According to HSE06, W₈Al₁₅NiO₄₈ in No. 149 has a volume of 9.3 Å³ per atom.
According to r2SCAN, Al₂Mg₂Po₅ in No. 164 has a volume of 33.4 Å³ per atom.
At the r2SCAN level, SmCu2Si2 in I4/mmm shows a volume of 16.0 Å³ per atom.
According to r2SCAN, NiCaGe₂ in No. 63 has a volume of 18.2 Å³ per atom.
At the r²SCANh level, Sn₇Ti₁₆HfO₄₈ in No. 12 shows a volume of 10.7 Å³ per atom.
At the r2SCAN level, Pd48AlP15 in Cm shows a volume of 14.7 Å³ per atom.
According to r2SCAN, LuCuO3 in Pnma has a volume of 10.8 Å³ per atom.
According to r2SCAN, Zr32N31 in Pm-3m (no spin) has a volume of 12.2 Å³ per atom.
At the r²SCANh level, ZrCu₆Y₁₈Si₅S₄₂ in No. 146 shows a volume of 20.3 Å³ per atom.
According to r²SCAN+rVV10, α-Zn₃P₂ in No. 137 has a volume of 18.1 Å³ per atom. In the lab, it shows a volume of 18.59 Å³/atom (diffraction).
According to r2SCAN, zinc-blende BP has a volume of 11.7 Å³ per atom. In the lab, it shows a volume of 11.68 Å³/atom (diffraction).
At the r²SCAN+rVV10 level, InAsSe₃ in No. 36 shows a volume of 24.8 Å³ per atom.
According to r2SCAN, Al₁₇Cr₃₆C₁₈ in No. 187 (spin polarization neglected) has a volume of 11.0 Å³ per atom.
According to r2SCAN, fergusonite NbYO₄ in No. 15 has a volume of 12.3 Å³ per atom. As measured, NbYO4 (C2/c) has a volume of 12.36 Å³/atom (diffraction).
At the r²SCAN+rVV10 level, EuCsAsS₃ in No. 14 shows a volume of 27.7 Å³ per atom. When it is measured, the volume is 27.98 Å³/atom (100 K, diffraction).
At the vdW-DF-cx level, Ta3NbSe2 in P4mm shows a volume of 18.4 Å³ per atom.
At the r²SCAN+U level, Ti₄Fe₃CaO₁₂ in No. 204 shows a volume of 10.5 Å³ per atom.
At the r2SCAN level, Pt3In7 in Im-3m shows a volume of 21.5 Å³ per atom. In the lab, Pt3In7 (Im-3m) shows a volume of 20.95 Å³/atom (293 K, diffraction).
According to r2SCAN, RhTa in No. 51 has a volume of 15.6 Å³ per atom.
At the r2SCAN level, RuScP in No. 62 shows a volume of 15.0 Å³ per atom.
At the r2SCAN level, Ru₄Co₃ in No. 166 shows a volume of 12.5 Å³ per atom.
According to r²SCAN+rVV10, La5TcSn2 in Ibam (no spin) has a volume of 31.0 Å³ per atom.
At the r²SCAN+rVV10 level, MnHf₂ in No. 140 shows a volume of 18.9 Å³ per atom.
According to r2SCAN, Sc₅Ge₄ in No. 62 has a volume of 19.8 Å³ per atom.